Sb2SeTe2 (P-1) by HSE06+D3 => volume per atom 30.5 Å3/atom [measured: Sb2SeTe2 (R-3m): volume 30.32 Å³/atom (302 K, diffraction)]
CsI₂Li (P4/nmm) by MACE-MPA-0 (machine-learned potential) => volume per atom 42.4 Å3/atom
Fe2Si8As3P5 (P1) by HSE06 => volume per atom 16.5 Å3/atom
AlPSe₂Te₂ (P1) by SCAN => volume per atom 30.0 Å3/atom
Ga₂In₃P₄Sb (R3m) by PET-OMAD-S (machine-learned potential) => volume per atom 24.8 Å3/atom
CsHS2O7 (P-1) by HSE06 => volume per atom 17.2 Å3/atom
CuO₃Y (Pbcm) by r2SCAN => volume per atom 12.1 Å3/atom
N₃OZr₆ (R3) by PBEsol => volume per atom 14.1 Å3/atom
Al₃GaIn₂N₆ (Pm) by PET-MAD-S 1.6+D3(BJ) (machine-learned potential) => volume per atom 12.0 Å3/atom
Pd₃PtSi₄Zr₂ (C222) by r2SCAN => volume per atom 15.9 Å3/atom
Al₂CaCu₂ (P4/nmm) by PBEsol => volume per atom 17.6 Å3/atom
NiTe (R3m) by PET-OMat-S (machine-learned potential) => volume per atom 19.3 Å3/atom [measured: NiTe (P63/mmc): volume 18.45 Å³/atom (diffraction)]
TiPtGe2 (Pmc21) by PBEsol => volume per atom 16.3 Å3/atom
Au₂S₃SeSnSr (P1) by PBEsol => volume per atom 25.3 Å3/atom
MgAg2In (Fm-3m) by r2SCAN => volume per atom 18.7 Å3/atom
LuSi₄Y₃ (Cm) by mBEEF => volume per atom 21.2 Å3/atom
MoPt₃ (P6₃/mmc) by r2SCAN => volume per atom 15.3 Å3/atom
Bi₄Cl₄SSe₃ (Pm) by r²SCAN+D4 => volume per atom 27.8 Å3/atom
AgIrMo₂Ru₁₀W₂ (Imm2) by r²SCAN+D3(BJ)-ATM => volume per atom 14.1 Å3/atom
AuSiY (P6₃mc) by r2SCAN => volume per atom 20.7 Å3/atom [measured: volume 20.03 Å³/atom (diffraction)]
Mn₇Zr₆ (R3̄m) by PBEsol => volume per atom 15.2 Å3/atom
AlAu₂ (I4₁/amd) by PET-OMAD-S (machine-learned potential) => volume per atom 16.9 Å3/atom
PbRb₂Se₄Sn₂ (C2/m) by PET-OMat-S (machine-learned potential) => volume per atom 34.3 Å3/atom
BaSi (Pnma) by PBEsol => volume per atom 29.8 Å3/atom [measured: BaSi (Cmcm): volume 30.97 Å³/atom (diffraction)]
CdNaP (F4̄3m) by LDA => volume per atom 20.4 Å3/atom
Al₅CoNiTi (I4mm) by r2SCAN => volume per atom 13.6 Å3/atom
Fe₂Pt₅Rh₂ (Fmmm) by PET-OMat-S (machine-learned potential) => volume per atom 14.6 Å3/atom
Ir₃Ni (P6̄m2) by PBEsol => volume per atom 13.3 Å3/atom
C₂Ge₂Si₃Sn (Pm) by PBEsol => volume per atom 15.5 Å3/atom
As₃Bi₂Ni₄PSb₂ (P1) by r2SCAN => volume per atom 18.4 Å3/atom
AlGa₄Rh (I4/mcm) by HSE06 => volume per atom 16.5 Å3/atom
GeNbPt (P2₁/m) by MACE-MPA-0 (machine-learned potential) => volume per atom 16.1 Å3/atom